DFT results

- AlB5N4P2 (P-6m2): r2SCAN+rVV10 lattice parameter along the a axis 2.863 Å, c-axis length 20.26 Å, calculated density 2.297 g/cm^3, ⟨d_NN⟩ 1.674 Å
- C6H4F4Br2P2 (P-1), 4.5 GPa: rev-vdW-DF2 calculated bandgap energy 2.34 eV
- Sn2GeSe6 (R-3): r²SCAN (remark: doubtful: it includes the strain energy of another functional's geometry) E_f -0.33 eV per atom
- YC (P63/mmc): SevenNet-l3i5 (machine-learned potential) total-energy difference E − E_Cmcm 315.4 meV per atom
- La2FeRhO6 (R-3): HSEsol net spin moment 0.50 μB/atom
- Na2Ba2UO2S4 (P-1), +4.5% biaxial strain in the (001) plane, other dimensions held: GGA-PBEsol (remark: without LO-TO splitting) ω_max(Γ) 656 cm^-1
- Fe3Pt (P2/m): BEEF-vdW net spin moment 2.17 μB/atom [experimental value: Fe0.75Pt0.25 (Pm-3m): saturation moment per atom 2.15 μB]
- CCl3F3Ge (C2/m): HSE06+D3 ⟨d_NN⟩ (Ge site, 4-fold coordination) 2.083 Å
- Mg3Cd2ZnS6 (P3m1): MACE-MPA-0+D3(BJ) (machine-learned potential) K_0 60 GPa
- Sr3HfGeO7 (I4mm): r²SCAN calculated density 6.402 g/cm^3, ⟨d_NN⟩ 2.101 Å, lattice parameter along the a axis 4.006 Å, c-axis length 20.23 Å, ⟨d_NN⟩ (Ge site, 6-fold coordination) 1.950 Å
- NiIn4Ag (P4/mmm), +1.5% isotropic strain within the (001) plane: GGA-PBEsol calculated bandgap energy 0.00 eV
- Pd4AuNiSn4 (Pm): HSE E_f -0.47 eV per atom